K2Zn(SO3)2 in R-3m was studied in r2SCAN meta-GGA, where its volume per atom equals 14 Å^3/atom. Within r2SCAN+rVV10, LaNiSi in P4/nmm is found to have a volume per atom of 20 Å^3/atom. In the lab, LiPt7 (Fm-3m) shows a volume of 14.41 Å³/atom (diffraction). LiPt7 in Fm-3m was studied in DFT (PBE), where its volume per atom equals 15 Å^3/atom. When CdAl2S4 (I-4) is measured, the volume is 22.82 Å³/atom (diffraction). defect chalcopyrite CdAl2S4 in I-4 was studied in r2SCAN meta-GGA, where its volume per atom equals 23 Å^3/atom. Experiment gives Li2PtF6 (P21/c) a volume of 11.02 Å³/atom (diffraction). Within r2SCAN meta-GGA, Li2PtF6 in P-31m is found to have a volume per atom of 10 Å^3/atom. As measured, CaTeO4 (Pna21) has a volume of 16.87 Å³/atom (293 K, diffraction). Within r2SCAN meta-GGA, CaTeO4 in P2/c is found to have a volume per atom of 13 Å^3/atom. CsRu4As3 in P4/mmm was studied in r2SCAN+rVV10, where its volume per atom equals 21 Å^3/atom. AlRh7V8O32 in C2/m was studied in r2SCAN meta-GGA, where its volume per atom equals 12 Å^3/atom. Experimentally, CoO (Fm-3m) has a volume of 9.71 Å³/atom (diffraction). Within r2SCAN+U, rock-salt CoO in Fm-3m is found to have a volume per atom of 10 Å^3/atom. In experiments on ZnPdF6 (R-3), the volume is 12.10 Å³/atom (diffraction). Within r2SCAN+rVV10, ZnPdF6 in R-3 is found to have a volume per atom of 12 Å^3/atom. Within r2SCAN meta-GGA, LaCu2Si2 in I4/mmm is found to have a volume per atom of 17 Å^3/atom. Cs2Nb2O5S in P-1 was studied in r2SCAN+rVV10, where its volume per atom equals 21 Å^3/atom. KTl2InCl4 in I4/mmm was studied in r2SCAN+rVV10, where its volume per atom equals 27 Å^3/atom. Y2CuO2I3 in Pm was studied in r2SCAN+rVV10, where its volume per atom equals 25 Å^3/atom. TiCuAl3 in P4/mmm was studied in r2SCAN meta-GGA, where its volume per atom equals 15 Å^3/atom. Li2BaLaGe3 in Cmcm was studied in DFT (PBE), where its volume per atom equals 24 Å^3/atom. Measurements on GeO2 (P42/mnm) find a volume of 9.21 Å³/atom (diffraction). GeO2 in I4_1/amd was studied in r2SCAN+rVV10, where its volume per atom equals 10 Å^3/atom. Experimentally, Ta4SiTe4 (Pbam) has a volume of 25.67 Å³/atom (diffraction). Within r2SCAN meta-GGA, Ta4SiTe4 in Ibam is found to have a volume per atom of 28 Å^3/atom. TiCoCuSn in F-43m was studied in r2SCAN meta-GGA, where its volume per atom equals 14 Å^3/atom. In the lab, PbI2 (R-3m) shows a volume of 41.84 Å³/atom (diffraction). Within r2SCAN+rVV10, PbI2 in Pnnm is found to have a volume per atom of 44 Å^3/atom. When KBF4 (Pnma) is measured, the volume is 13.90 Å³/atom (diffraction). Within r2SCAN meta-GGA, KBF4 in I41/a is found to have a volume per atom of 13 Å^3/atom. Within r2SCAN meta-GGA, YAgTe2 in P2_12_12_1 is found to have a volume per atom of 30 Å^3/atom. Measurements on Sn2P2Se6 (P21/c) find a volume of 25.25 Å³/atom (diffraction). Within r2SCAN+rVV10, Sn2P2Se6 in Pc is found to have a volume per atom of 26 Å^3/atom. spinel Ho2MgSe4 was studied in r2SCAN+rVV10, where its volume per atom equals 27 Å^3/atom. Within r2SCAN meta-GGA, BaPbHf2O6 in Amm2 is found to have a volume per atom of 14 Å^3/atom. BaPt2B2C in I4/mmm was studied in r2SCAN meta-GGA, where its volume per atom equals 14 Å^3/atom. Within r2SCAN meta-GGA, La8Ni4Zn2Sn2H in I-42m (no spin) is found to have a volume per atom of 25 Å^3/atom. TaS2Cl2 in C2/m was studied in HSE06+D3, where its volume per atom equals 21 Å^3/atom. Within r2SCAN meta-GGA, NiCuAl2 in P-3m1 is found to have a volume per atom of 13 Å^3/atom. BaRuGe3 in I4mm was studied in r2SCAN meta-GGA, where its volume per atom equals 21 Å^3/atom. Measurements on Na2Al2Si3O10 (C2) find a volume of 12.96 Å³/atom (diffraction). Within r2SCAN meta-GGA, Na2Al2Si3O10 in P-1 is found to have a volume per atom of 10 Å^3/atom. Within r2SCAN meta-GGA, NpOsB4 in Cmmm is found to have a volume per atom of 10 Å^3/atom.